Calculated properties

AuSr₂LiO₄ (P4/mmm); HSE03+SOC; theoretical band gap: 2.72 eV
CaRbH₂F (P4/mmm), +1.6% uniaxial strain along [100], other dimensions held; N12; theoretical band gap: 3.07 eV
CoMoSi (P6̄2m), on the lattice of TiCoSi; HISS; theoretical band gap: 0.00 eV
GaZnTiLi (Pmmm); HSEsol; theoretical band gap: 0.00 eV
Sc2AuZnSi2 (P-6m2), on the lattice of La2AuZnSi2; HSEsol; theoretical band gap: 0.00 eV
TiHgCu₂S₄ (I4̄2m); GAM; theoretical band gap: 0.36 eV
BiAuBa₂ (Fm3̄m), on the lattice of Ba2AuSb; evGW0@r2SCAN; theoretical band gap: 0.88 eV
MgCa₂S₃ (P3̄m1); HLE17; theoretical band gap: 3.34 eV
Zr₂HfN (C2), +0.5% uniaxial strain along [100]; r2SCAN; theoretical band gap: 0.00 eV
LiBGeO₄ (I4̄), on the lattice of LiBSiO4; QSGW; theoretical band gap: 9.49 eV
Ti₃Sr₄O₁₀ (I4/mmm), +0.5% biaxial strain in the (001) plane; AM05; theoretical band gap: 1.79 eV [measured: Ti3Sr4O10 (I4/mmm): band gap = 3.39 eV (film, 49.3 nm, in the basal plane, ellipsometry and reflectivity)]
SnGe₅S₂Te₄ (Cm), -2% uniaxial strain along [100]; rev-vdW-DF2 (remark: doubtful: the cells may differ in a second way, such as a distortion that only some of them made, so their differences needn't come from the stated change); theoretical band gap: 0.21 eV